First-principles data

As measured, unstrained BaZr0.5Sn0.5O3 (alloy, Pm-3m) has a band gap of 4.2 eV (UV-vis diffuse reflectance at room temperature). SnZrBa$_{2}$O$_{6}$ in Fm$\bar{3}$m (in the unit cell of Ba$_{2}$TiSnO$_{6}$) was studied in HSEsol, where its computed E$_{g}$^dir equals 6.422 eV.

Hg$_{2}$TeO$_{3}$ in Pma2 (under 2 GPa pressure) was studied in HSE06@PBE (remark: doubtful: the step to a band edge, which was taken from another method's bands, may not hold here), where its computed E$_{g}$^dir equals 2.558 eV.

NbTaLi$_{2}$O$_{6}$ in R$\bar{3}$ (biaxially strained by +1.6% in the (0001) plane) was studied in HSE06@PBE, where its computed E$_{g}$^dir equals 4.851 eV.

Within HSE06@PBE, Ga3PAs2 in Cm (+2.4% uniaxial strain along [001]) is found to have a computed E$_{g}$^dir of 1.143 eV.

Ti$_{2}$PbBaO$_{6}$ in I4mm was studied in DFT (PBEsol), where its computed E$_{g}$^dir equals 2.057 eV.

Within DFT-LDA, TiZrBa$_{2}$O$_{6}$ in Fm$\bar{3}$m (-1% [110] uniaxial strain) is found to have a computed E$_{g}$^dir of 2.349 eV.

Measurements on SiC (cubic, F-43m) find a smallest direct gap of 6.0 eV (300 K). SiC in P3m1 was studied in HSE06 hybrid DFT, where its computed E$_{g}$^dir equals 3.907 eV.

In the lab, Zn2MgO3 (alloy, P63mc) shows a band gap of 3.99 eV (film, optical transmission). Zn$_{2}$MgO$_{3}$ in P$\bar{3}$m1 (biaxially strained by +3% in the (0001) plane) was studied in DFT (PBEsol), where its computed E$_{g}$^dir equals 1.674 eV.